Simulation summary

Within DFT-PBE, SrB6 (No. 221) is found to have a bulk modulus of 147 GPa.
Within GFN1-xTB (tight binding), 2H-WSe2 is found to have a bulk modulus of 55 GPa. Experimentally, it has a bulk modulus of 72 GPa.
Within PET-OMat-S (machine-learned potential), TlScTe2 (R-3m) is found to have a bulk modulus of 33 GPa.
skutterudite IrSb3 was studied in DFT-PBEsol, where its bulk modulus equals 109 GPa. As measured, IrSb3 (Im-3) has a bulk modulus of 105 GPa (skutterudite, powder, 298 K, Birch fit below 10 GPa, B0' fixed at 6, high-pressure XRD).
CsLiS (P63/mmc) was studied in DFT-PBE, where its bulk modulus equals 24 GPa.
Within PET-OMat-S (machine-learned potential), Fe (No. 225) is found to have a bulk modulus of 109 GPa. Measurements on Fe (Im-3m) find a bulk modulus of 165 GPa.
ScYN2 (No. 123) was studied in DFT (r2SCAN), where its bulk modulus equals 186 GPa.
InAuCuSn (No. 156) was studied in MACE-MPA-0 (machine-learned potential), where its bulk modulus equals 70 GPa.
Pb2TiSnO6 (No. 123) was studied in SevenNet-l3i5+D3(BJ) (machine-learned potential), where its bulk modulus equals 160 GPa.
Within PBE+D3(BJ), LiBeP (No. 129) is found to have a bulk modulus of 71 GPa.
Ag2HgSiTe4 (No. 121) was studied in MACE-MPA-0+D3(BJ) (machine-learned potential), where its bulk modulus equals 42 GPa.
AlB2-type TiB2 was studied in SevenNet-0 (machine-learned potential), where its bulk modulus equals 257 GPa. Experimentally, it has a bulk modulus of 260 GPa (powder, high-pressure X-ray diffraction).